When cubic perovskite rubidium zinc fluoride is calculated with PBEsol, the length of lattice vector a is 4.111 Å, the density ρ is 4.969 g/cm^3, the mean distance to the closest neighbouring atom is 2.226 Å, the d$_{min}$(F–first shell) is 2.055 Å and the longest F bond length in the first coordination shell is 2.055 Å. Experimentally, RbZnF3 (Pm-3m) has a = 4.11 Å (cubic perovskite, low-temperature phase). When ordered FeW$_{0.5}$Mo$_{0.5}$O$_4$ [P2] ((010) in-plane biaxial strain of -0.8%) is calculated with PBE, the length of lattice vector a is 4.656 Å, the b is 5.763 Å, the cell length c is 4.939 Å, the density ρ is 6.508 g/cm^3, the mean distance to the closest neighbouring atom is 1.896 Å and the d$_{min}$(O–first shell) is 1.814 Å. We ran r2SCAN on LaLuAl2O6 [I-42m] (at 1.5 GPa) and found that its length of lattice vector a is 5.243 Å, its cell length c is 7.516 Å, its density ρ is 7.457 g/cm^3 and its mean distance to the closest neighbouring atom is 1.987 Å. We ran PBEsol on MnCo7 [P4/mmm] (+1% biaxial strain in the (001) plane) and found that its length of lattice vector a is 5.657 Å, its cell length c is 2.699 Å, its density ρ is 8.989 g/cm^3, its mean distance to the closest neighbouring atom is 2.411 Å, its d$_{min}$(Co–first shell) is 2.409 Å and its longest Co bond length in the first coordination shell is 2.416 Å. When S4VW [P-6m2] (-0.5% uniaxial strain along [1-100]) is calculated with PBE+D3(BJ), the length of lattice vector a is 3.135 Å, the cell length c is 11.85 Å, the density ρ is 5.955 g/cm^3, the mean distance to the closest neighbouring atom is 2.369 Å, the d$_{min}$(S–first shell) is 2.338 Å and the longest S bond length in the first coordination shell is 2.405 Å. We ran r2SCAN on Hf2TiMoN4 [P4mm] and found that its length of lattice vector a is 3.125 Å, its cell length c is 8.856 Å, its density ρ is 10.69 g/cm^3, its mean distance to the closest neighbouring atom is 2.115 Å, its d$_{min}$(Hf–first shell) is 2.115 Å and its longest Hf bond length in the first coordination shell is 2.368 Å. We ran r2SCAN on indium(III) oxide (In$_2$O$_3$) [C2/m] and found that its length of lattice vector a is 12.14 Å, its b is 3.313 Å, its cell length c is 6.876 Å, its density ρ is 6.949 g/cm^3, its mean distance to the closest neighbouring atom is 2.090 Å and its conventional unit cell angle β is 106.3 °. When In2O3 (cubic, Ia-3) is measured, the density is 7.12 g/cm³. We ran PBEsol on MnFeNiAl [F$\bar{4}$3m] and found that its length of lattice vector a is 5.660 Å, its density ρ is 7.196 g/cm^3 and its mean distance to the closest neighbouring atom is 2.451 Å. We ran PBE on magnesium selenate (MgSeO$_4$) [Cmcm] ((001) in-plane biaxial strain of +3%) and found that its length of lattice vector a is 5.665 Å, its b is 8.592 Å, its cell length c is 6.552 Å, its density ρ is 3.484 g/cm^3, its mean distance to the closest neighbouring atom is 1.738 Å and its d$_{min}$(Mg–first shell) is 2.063 Å. We ran r2SCAN+D3(BJ) on orthorhombic tungsten telluride and found that its length of lattice vector a is 3.502 Å, its b is 6.272 Å, its cell length c is 14.24 Å, its density ρ is 9.323 g/cm^3, its mean distance to the closest neighbouring atom is 2.743 Å and its d$_{min}$(W–first shell) is 2.705 Å. In the lab, it shows a = 3.496, b = 6.282, c = 14.073 Å (orthorhombic Td, earlier experimental lattice parameter, on the paper's own axes) and a density of 9.43 g/cm³ (orthorhombic, 298 K). We ran PBEsol on Zr2Nb3N5 [R-3m] (at 20 GPa) and found that its length of lattice vector a is 3.089 Å, its density ρ is 8.512 g/cm^3, its mean distance to the closest neighbouring atom is 2.171 Å and its mean distance between the zirconium site and the 6 closest atoms is 2.207 Å. When ordered Hf$_{0.5}$Ti$_{1.5}$N [Pmn2$_1$] ((001) in-plane biaxial strain of -2.4%) is calculated with r2SCAN, the length of lattice vector a is 3.010 Å, the b is 9.832 Å, the cell length c is 5.180 Å, the density ρ is 7.583 g/cm^3, the mean distance to the closest neighbouring atom is 2.082 Å and the d$_{min}$(Ti–first shell) is 2.058 Å. We ran PBEsol on Co2Ni2SiGe3 [Pm] and found that its length of lattice vector a is 5.246 Å, its b is 3.302 Å, its cell length c is 5.828 Å, its density ρ is 7.915 g/cm^3, its mean distance to the closest neighbouring atom is 2.299 Å and its conventional unit cell angle β is 90.12 °. We ran PBE on a 2D sheet of SbNbSe$_4$ and found that its length of lattice vector a is 3.728 Å, its b is 6.829 Å, its mean distance to the closest neighbouring atom is 2.637 Å, its geometric thickness (center to center of the outermost atoms) is 3.138 Å, its d$_{min}$(Nb–first shell) is 2.586 Å and its longest Nb bond length in the first coordination shell is 2.640 Å. We ran rev-vdW-DF2 on NbW2Mo3S6Se6 [P-62m] (+1.5% uniaxial strain along [0001]) and found that its length of lattice vector a is 5.651 Å, its cell length c is 12.72 Å, its density ρ is 6.677 g/cm^3, its mean distance to the closest neighbouring atom is 2.482 Å, its d$_{min}$(W–first shell) is 2.425 Å and its longest W bond length in the first coordination shell is 2.425 Å. When AuBiNF [P3m1] is calculated with PBE+D3(BJ), the length of lattice vector a is 3.538 Å, the cell length c is 6.906 Å, the density ρ is 9.734 g/cm^3 and the mean distance to the closest neighbouring atom is 2.266 Å. When MgCdZn2O4 [P3m1] is calculated with PBE, the length of lattice vector a is 3.359 Å, the cell length c is 21.97 Å, the density ρ is 5.127 g/cm^3 and the mean distance to the closest neighbouring atom is 2.029 Å. We ran PBE on ordered CsSnCl$_{1.5}$Br$_{1.5}$ [P$\bar{4}$m2] and found that its length of lattice vector a is 5.786 Å, its cell length c is 11.55 Å, its density ρ is 3.649 g/cm^3 and its mean distance to the closest neighbouring atom is 3.102 Å. When tetragonal BaFe2As2 [I4/mmm] is calculated with PBEsol, the length of lattice vector a is 3.918 Å, the cell length c is 12.41 Å, the density ρ is 6.952 g/cm^3, the mean distance to the closest neighbouring atom is 2.512 Å, the d$_{min}$(As–first shell) is 2.300 Å and the longest As bond length in the first coordination shell is 2.300 Å. Experimentally, it has a = 3.962, c = 13.017 Å (tetragonal ThCr2Si2-type, powder, 297 K, X-ray diffraction). When ordered In$_{0.5}$Ga$_{0.5}$P$_{0.5}$As$_{0.5}$ [Pmm2] ((100) in-plane biaxial strain of -0.5%) is calculated with PBE, the length of lattice vector a is 4.124 Å, the b is 4.117 Å, the cell length c is 5.851 Å, the density ρ is 4.855 g/cm^3, the mean distance to the closest neighbouring atom is 2.480 Å and the d$_{min}$(P–first shell) is 2.435 Å. We ran PBEsol on a 2D sheet of gallium(II) selenide (GaSe) and found that its length of lattice vector a is 3.752 Å, its mean distance to the closest neighbouring atom is 2.455 Å, its geometric thickness (center to center of the outermost atoms) is 4.810 Å, its d$_{min}$(Se–first shell) is 2.469 Å and its longest Se bond length in the first coordination shell is 2.469 Å. We ran PBE on CdZn3S2Se2 [P3m1] (at 6 GPa) and found that its length of lattice vector a is 3.889 Å, its cell length c is 13.01 Å, its density ρ is 5.171 g/cm^3, its mean distance to the closest neighbouring atom is 2.372 Å, its d$_{min}$(Cd–first shell) is 2.472 Å and its longest Cd bond length in the first coordination shell is 2.549 Å. We ran PBEsol on Mg$_2$CrMoO$_8$ [Amm2] (uniaxial strain ε = -1.5% along [100]) and found that its length of lattice vector a is 6.266 Å, its b is 5.634 Å, its cell length c is 8.479 Å, its density ρ is 3.600 g/cm^3, its mean distance to the closest neighbouring atom is 1.754 Å and its d$_{min}$(O–first shell) is 1.615 Å. We ran PBEsol on Ag2CoAl [P4/mmm] (at 4 GPa) and found that its length of lattice vector a is 3.743 Å, its cell length c is 3.964 Å, its density ρ is 9.019 g/cm^3, its mean distance to the closest neighbouring atom is 2.647 Å, its d$_{min}$(Al–first shell) is 2.647 Å and its longest Al bond length in the first coordination shell is 2.726 Å. When HfSnO$_4$ [P$\bar{4}$m2] is calculated with PBEsol, the length of lattice vector a is 3.558 Å, the cell length c is 5.299 Å, the density ρ is 8.940 g/cm^3 and the mean distance to the closest neighbouring atom is 2.038 Å. We ran PBE on ordered Si$_{0.5}$Sn$_{0.5}$ [C2/c] ((001) in-plane biaxial strain of +1%) and found that its length of lattice vector a is 8.666 Å, its b is 8.662 Å, its cell length c is 7.274 Å, its density ρ is 4.394 g/cm^3, its mean distance to the closest neighbouring atom is 2.514 Å and its d$_{min}$(Si–first shell) is 2.392 Å. When Ca$_3$CTe [Pm$\bar{3}$m] is calculated with PBEsol, the length of lattice vector a is 4.959 Å, the density ρ is 3.538 g/cm^3, the mean distance to the closest neighbouring atom is 2.685 Å, the d$_{min}$(Te–first shell) is 3.507 Å and the longest Te bond length in the first coordination shell is 3.507 Å. When ordered BaHf$_{0.5}$Zr$_{0.5}$O$_3$ [Fm$\bar{3}$m] is calculated with PBE, the length of lattice vector a is 8.437 Å, the density ρ is 7.082 g/cm^3, the mean distance to the closest neighbouring atom is 2.278 Å, the d$_{min}$(Hf–first shell) is 2.099 Å and the longest Hf bond length in the first coordination shell is 2.099 Å. When Fe$_2$CoPtNi$_4$ [Pmm2] (uniaxial strain ε = +3% along [010]) is calculated with PBEsol, the length of lattice vector a is 3.529 Å, the b is 3.714 Å, the cell length c is 6.949 Å, the density ρ is 10.95 g/cm^3, the mean distance to the closest neighbouring atom is 2.446 Å and the d$_{min}$(Pt–first shell) is 2.533 Å. When Ge2Sc2Te5 [P-3m1] is calculated with rVV10, the length of lattice vector a is 4.234 Å, the cell length c is 17.25 Å, the density ρ is 5.414 g/cm^3, the mean distance to the closest neighbouring atom is 2.957 Å, the d$_{min}$(Ge–first shell) is 3.015 Å and the longest Ge bond length in the first coordination shell is 3.044 Å. We ran PBEsol on InGa3As3Bi [Amm2] (at 4 GPa) and found that its length of lattice vector a is 4.100 Å, its b is 8.238 Å, its cell length c is 11.65 Å, its density ρ is 6.392 g/cm^3, its mean distance to the closest neighbouring atom is 2.456 Å and its d$_{min}$(Ga–first shell) is 2.407 Å. We ran PBE+D3(BJ) on WPtS$_4$ [P$\bar{6}$m2] ((0001) in-plane biaxial strain of +2%) and found that its length of lattice vector a is 3.310 Å, its cell length c is 11.71 Å, its density ρ is 7.576 g/cm^3, its mean distance to the closest neighbouring atom is 2.430 Å, its d$_{min}$(W–first shell) is 2.444 Å and its longest W bond length in the first coordination shell is 2.444 Å.